DFT results

formula; symmetry; system; expt.; functional; remark; result
CaCo2Si2; I4/mmm; -; -; PBEsol+SOC; -; DOS within ~0.4 eV of EF 0.521 states/eV per atom
BaPtSnGe2; Fmm2; -; -; HSE06 hybrid DFT; doubtful: the average over energy may be far from the value at the Fermi level itself, and can even change the other way; DOS within ~0.4 eV of EF 0.300 states/eV per atom
Mn2NiPt9; P-3m1; +1.6% biaxial strain in the (0001) plane; -; AM05; -; "DOS within ~0.4 eV of EF 1.127 states/eV per atom; spin polarization around the Fermi energy 0.01 %; largest on-site spin moment 3.679 Bohr magnetons"
TaNb5C3; Cm, #8; -; -; DFT (PBEsol); -; "DOS within ~0.4 eV of EF 0.472 states/eV per atom; shear modulus (VRH average) 133.4 GPa; Hill-averaged Young's modulus 342.1 GPa; highest Gamma-point phonon wavenumber of the calculated cell 675.5 1/cm; formation energy referenced to the P-31m phases of Nb2C and Ta2C -1.399 meV/atom; Poisson's ratio (Voigt–Reuss–Hill average) 0.282"
Nb2Au; P-1, #2; -; -; HSE06 hybrid DFT; -; DOS within ~0.4 eV of EF 0.666 states/eV per atom
La2NiPd3As4; C222; -; -; MS-PBEl; -; DOS within ~0.4 eV of EF 0.394 states/eV per atom
dizirconium carbide; Fd-3m, #227; in the unit cell of Ti2C; -; DFT-LDA; -; DOS within ~0.4 eV of EF 0.623 states/eV per atom
Si2CGe; Fmm2; -; -; DFT (PBEsol); -; DOS within ~0.4 eV of EF 0.102 states/eV per atom
MgHfCuIn; Imm2, #44; -; -; DFT (PBEsol); -; "DOS within ~0.4 eV of EF 0.382 states/eV per atom; highest Gamma-point phonon wavenumber of the calculated cell 254.1 1/cm"
bcc elemental tantalum; -; -; plasma energy 7.2 eV (295 K, Drude fit); r2SCAN+SOC; -; "DOS within ~0.4 eV of EF 1.318 states/eV per atom; direction-averaged ωp 8.712 eV; directionally averaged resistivity–mean free path product 4.346 10⁻¹⁶ Ω m²"
Y6C2NO3; C2/m, #12; -; -; AM05; -; DOS within ~0.4 eV of EF 0.140 states/eV per atom
LaNi; C2/m, #12; -; -; r2SCAN meta-GGA; -; "DOS within ~0.4 eV of EF 1.154 states/eV per atom; highest Gamma-point phonon wavenumber of the calculated cell 239.5 1/cm"